DFT results

AgIn2LiSe4 (space group #82) was studied in HSE06, where its a equals 6.091 angstrom, its length of lattice vector c equals 11.78 angstrom, its density equals 5.017 g/cm^3, its nearest-neighbor distance averaged over all atoms equals 2.589 angstrom and its average distance from In to its 4 nearest neighbors equals 2.599 angstrom.
Within r²SCAN, lead sesquioxide (Pb2O3) (space group #148) (remark: doubtful: it relaxed to a cell whose proportions differ from the given one's by over 8%) is found to have an ε(0) of 13. In the lab, Pb2O3 (P21/c) shows a static permittivity of 15 (powder, 300 K, dielectric measurement).